Pd5AuSb [P4/mmm] by DFT-r2SCAN → cell parameter a 4.027 Å, lattice constant c 7.372 Å, density 11.81 g/cm3, mean nearest-neighbour (NN) spacing 2.689 Å
Sc6TeO12 [R-3], at 12 GPa by DFT-HSE06 (remark: doubtful: two programs disagree under PBEsol) → k (193 nm) 0.072
NaB6C [Amm2], +2% biaxial strain in the (001) plane by DFT-PBEsol → V/N 8.3 Å³/atom
HFeOSe [Pm], -3% biaxial strain in the (010) plane, other dimensions held by DFT-r2SCAN (remark: doubtful) → spin polarization ratio near the Fermi energy 17.80 %
Na2O [Fd-3m], -2% biaxial strain in the (111) plane by DFT (LDA) → V/N 38.4 Å³/atom [observed: unstrained Na2O (Fm-3m): volume = 14.25 Å³/atom (diffraction)]
RuPtPdCu [F-43m] by HSE12s → density of electronic states g(E) within roughly 0.2 eV on either side of the Fermi level 0.470 states/eV per atom, spin polarization ratio near the Fermi energy -53.36 %, largest on-site spin moment 2.808 μ_B
Zr3Si [Pm-3m] by HSE12 → calculated band gap Eg 0.00 eV [observed: Zr3Si (Ti3P type, P42/n): band gap = 0 eV (a metal, no gap)]
ordered Ga0.6Al0.4P0.4Sb0.6 [I-4m2] by DFT-PBEsol (remark: doubtful: the gap is so narrow that the bands may be inverted) → hole effective mass (harmonic mean over directions) 0.095 m0
Hf2ZrSnS8 [P1], at 1 GPa by rev-vdW-DF2 → V/N 21.8 Å³/atom
SnSeO [P31], -0.5% biaxial strain in the (0001) plane by DFT-PBEsol → V/N 24.3 Å³/atom
ordered In0.5Ga0.5P0.5Sb0.5 [P3m1] by DFT-PBEsol → bulk elastic modulus 58 GPa
Ba2TiSnO6 [P4/mmm] by DFT-PBEsol → lowest zone-center optical phonon frequency (negative if imaginary) -234.3 cm^-1, one-third of the trace of the high-frequency dielectric tensor 5.488, directionally averaged long-wavelength refractive index 2.343, ne − no -0.031
Sr2HfFeO6 [Fm-3m] by DFT-r2SCAN → aggregate compressional wave velocity VP 6.189 km s⁻¹, vt (polycrystal) 3.909 km s⁻¹, Debye temperature from elastic constants 558.3 K
Y3ScS4 [Pm-3m] by SevenNet-l3i5 (machine-learned potential) → formation energy per atom -1.96 eV per atom
Fe7Co3PdNi3 [P4mm], +1.8% shear strain between [001] and [100] by DFT-r2SCAN → calculated band gap Eg 0.00 eV
BaSrCdLaTe4 [Imma], Imma order with 50% unlike pairs by DFT-r2SCAN → density 5.620 g/cm3, mean nearest-neighbour (NN) spacing 3.240 Å, cell parameter a 9.340 Å, cell length b 9.390 Å, lattice constant c 13.30 Å